Calculated properties

| formula | space group | system | functional | computed electronic band gap [eV] | measured |
|---|---|---|---|---|---|
| LaCuAuGe2 | I-4m2 | - | HSE06 | 0.0 | - |
| SnWS₂Te₂ | C2, no. 5 | - | LDA | 1.3 | - |
| NiNb₅ | Cmmm, no. 65 | biaxial ε∥ = -1%, (001) plane | HSE06 | 0.0 | - |
| ordered Ge₀.₃₇₅Si₀.₆₂₅ | R3m, no. 160 | - | optB88-vdW | 0.6 | - |
| Ta₃Hf₂N₄ | P-3m1, no. 164 | cell parameters taken from Hf₂Zr₃N₄ | HSE06 | 0.0 | - |
| Sr2YAgTe4 | P2/m | - | HSE06 | 1.2 | - |
| CuZnIn2 | P63/mmc | - | HSE06 | 0.0 | - |
| ordered SrAg₂GaSn₀.₅Si₀.₅ | C2, no. 5 | - | optPBE-vdW | 0.0 | - |
| WP₂ | Cmc2₁, no. 36 | - | HSE06 | 0.0 | band gap = 0 eV (a metal, no gap) |
| GaZnNi | P4₂/mmc, no. 131 | - | HSE06 | 0.0 | - |
| IrLaP | I4₁md, no. 109 | - | r²SCAN+rVV10 | 0.0 | band gap = 0 eV (a metal, no gap) |
| ordered Cd₀.₂₅Hg₀.₂₅Zn₀.₅Te | Cm, no. 8 | - | B3LYP | 1.2 | - |
| NaLa2TaO6 | P21/c | +3% uniaxial strain along [100], other dimensions held | HSE06 | 5.7 | - |
| ordered Sr₀.₅Ca₁.₅MgSe₃ | C2, no. 5 | - | AM05 | 2.2 | - |
| AuCuRb₂C₄ | Pmmm, no. 47 | under 1 GPa pressure | GW (G0W0@HSE06) | 3.6 | - |
| Mg₂AsPS₆ | R3, no. 146 | - | LDA+SOC | 1.9 | - |
| C₆Br₄O₆Ru₂ | C2/m, no. 12 | under 0.5 GPa pressure | r²SCAN-L | 2.4 | - |
| PdHf₂Si₂ | Immm, no. 71 | - | HSE06 | 0.0 | - |
| AlLaSb₂S₆ | R3m, no. 160 | - | HSE06+D3(BJ) | 1.3 | - |
| ordered MgSe₀.₅Te₀.₅ | P4/mmm, no. 123 | - | PBEsol | 0.7 | - |
| SnSi₄C | Cm, no. 8 | - | r²SCAN | 0.0 | - |
| ZnBeS₂ | I-42d, no. 122 | - | HSE06 | 4.2 | - |
| Sn₂Mn₂InLi | Imma, no. 74 | - | HSE06 | 0.0 | - |
| AgPS | Pnma, no. 62 | under 3 GPa pressure | HSE06 | 0.8 | - |
| Zn₃BeS₄ | R3m, no. 160 | ε_[1-100] = +1.6%, uniaxial | HSE06 | 3.8 | - |
| NbCuO₃ | C2/m, no. 12 | biaxial ε∥ = +1%, (001) plane | HSE06 | 2.3 | unstrained NbCuO3 (C2/m): band gap = 1.89 eV (powder, diffuse reflectance) |
| NbCsO₃ | R3m, no. 160 | cell parameters taken from TlNbO₃ | HSE12 | 4.7 | - |
| K2NaI2Br | Immm | - | HSE06 | 5.0 | - |
| Al₂SrC₂ | P-3m1, no. 164 | biaxial ε∥ = +2.4%, (0001) plane | LDA (VWN)+SOC | 0.4 | - |
| YTeH | P6₃/mmc, no. 194 | - | HSE06 | 2.4 | - |
| Ag2ZnSiSSe3 | Cm | - | DD-r²SCANH | 1.8 | - |
| Al₆GaP₃As₄ | C2/m, no. 12 | - | HSE06 | 0.0 | - |